First-principles data

At the B3LYP level, tetragonal LiCa₂YTi₄O₁₂ (I4/mmm, no. 139) (P = 4 GPa) shows a calculated smallest valence-to-conduction band gap at the same k-point of 3.863 eV.
According to rev-vdW-DF2, monoclinic Ge₄OS₃ (Pm, no. 6) (uniaxial strain ε = -1.6% along [010]) has a calculated electronic band gap of 0.90 eV.
According to DFT-LDA, monoclinic Y₂HfSiO₇ (Cm, no. 8) has a cell volume per atom of 14.0 Å³ per atom.
According to DFT (PBE), rhombohedral Mo₃IrO₈ (R3̄, no. 148) ((0001) biaxial strain, ε = -2.4%) has an a of 6.886 angstrom, a unit-cell parameter c of 8.786 angstrom, a density of 8.397 g/cc, an average nearest-neighbor distance of 2.007 angstrom, a shortest Mo–neighbor distance in the first coordination shell of 1.992 angstrom and a longest center-to-vertex distance in the Mo coordination polyhedron of 2.044 angstrom.
At the DFT (PBEsol) level, tetragonal ordered Sn₀.₂₅Si₀.₇₅ (P4̄m2, no. 115) shows a cell volume per atom of 23.2 Å³ per atom.
At the DFT (PBE) level, trigonal CdZn₂O₃ (P3m1, no. 156) shows an a of 3.357 angstrom, a unit-cell parameter c of 8.414 angstrom, a density of 5.886 g/cc and an average nearest-neighbor distance of 2.020 angstrom.
At the DFT-LDA level, monoclinic Co₂NiSn₂S₂ (C2/m, no. 12) shows a mean density of states in a window of roughly ±0.2 eV centred on EF of 0.853 states/eV per atom and a maximum spin magnetic moment on a single atom of 0.002 μ_B.
At the DFT (PBE) level, ScAg2In (Fm-3m) shows a cell volume per atom of 19.7 Å³ per atom. In the lab, it shows a volume of 18.97 Å³/atom (diffraction).
According to DFT (r2SCAN), tetragonal LuAgS₂ (I4₁/amd, no. 141) ((100) biaxial strain, ε = -0.8%) has a harmonic average of the effective mass of holes over crystal directions of 0.509 mₑ, an E(ε) − E(0) of 1.018 meV atom⁻¹ and an average in-plane normal stress (+ tensile, − compressive) of -1.017 GPa.
At the DFT (r2SCAN) level, RuNiAl2 (P4/mmm) shows a mean density of states in a window of roughly ±0.2 eV centred on EF of 0.328 states/eV per atom and an average electron speed at the Fermi level of 5.574 10⁵ m/s.
According to Stillinger-Weber (force field), rhombohedral Cd₂Zn₂S₃Se (R3m, no. 160) (uniaxial strain ε = +3% along [0001]) has an E(ε) − E(0) of 6.026 meV atom⁻¹ and a σ_uniaxial (tensile > 0) of 2.714 GPa.
At the DFT (r2SCAN) level, orthorhombic ordered InP₀.₅As₀.₅ (Pmn2₁, no. 31) shows a cell volume per atom of 27.1 Å³ per atom.
According to PET-OMAD-S (machine-learned potential), orthorhombic BaTiO₃ (Amm2, no. 38) ((001) biaxial strain, ε = -1%) has an E(ε) − E(0) of 2.728 meV atom⁻¹ and an average in-plane normal stress (+ tensile, − compressive) of -3.492 GPa.
At the DFT (PBE) level, omega-Ta (P6/mmm, no. 191) shows a min. optical phonon freq. at Γ (imag. as negative) of -106.1 cm^-1.
According to DFT (PBEsol), LiGe3P3 (Pmc21) has a calculated electronic band gap of 0.64 eV.
At the PET-OMat-S (machine-learned potential) level, Sc4YB2N7 (Cm) shows a cell volume per atom of 12.1 Å³ per atom.
At the WC level, cubic GeTiO₃ (Pm3̄m, no. 221) shows an electron effective mass of 0.28 mₑ.
According to DFT (PBEsol), rhombohedral LiNb₂AgO₆ (R32, no. 155) (uniaxial strain ε = +2% along [0001]) has an E(ε) − E(0) of 2.332 meV atom⁻¹ and a σ_uniaxial (tensile > 0) of 3.560 GPa.
At the SevenNet-0 (machine-learned potential) level, TiVCu3Cd3 (P4mm) (remark: doubtful: it relaxed to a cell whose proportions differ from the given one's by over 8%) shows a cell volume per atom of 16.2 Å³ per atom.
According to GFN1-xTB (tight binding), orthorhombic B₄P₂AsSb (Pmm2, no. 25) has a min. optical phonon freq. at Γ (imag. as negative) of 115.2 cm^-1.
According to DFT (PBEsol), orthorhombic PtGe ((001) biaxial strain, ε = -3.6%) has a longest center-to-vertex distance in the Ge coordination polyhedron of 2.681 angstrom and a lattice strain Δd/d0 of the (001) planes of 4.326 %.
According to PW91, orthorhombic HfWO₅ (Pmn2₁, no. 31) (remark: doubtful: it includes the strain energy of another functional's geometry) has an enthalpy of formation of -2.77 eV atom⁻¹.
According to DFT (PBEsol), tetragonal Sr₂Co₂O₅ (P4/mmm, no. 123) (ferromagnetic (100) planes stacked antiferromagnetically) has a mean density of states in a window of roughly ±0.2 eV centred on EF of 1.037 states/eV per atom, a spin polarisation near the Fermi level of 12.75 %, a maximum spin magnetic moment on a single atom of 2.038 μ_B and an energy difference ΔE relative to the calculation started from ferromagnetic (FM) order of 203.9 meV per Co atom. Experiment gives SrCoO2.5 (Ima2) an ordered moment of 3.12 μB (for Co, give or take 0.13, the larger of two, on the octahedral site, at 10 K, by neutron diffraction, on a powder).
According to DFT (PBEsol), Ru4Ir3 (P3m1) (+0.75% uniaxial strain along [11-20]) has an E(ε) − E(0) of 1.228 meV atom⁻¹ and a σ_uniaxial (tensile > 0) of 3.977 GPa.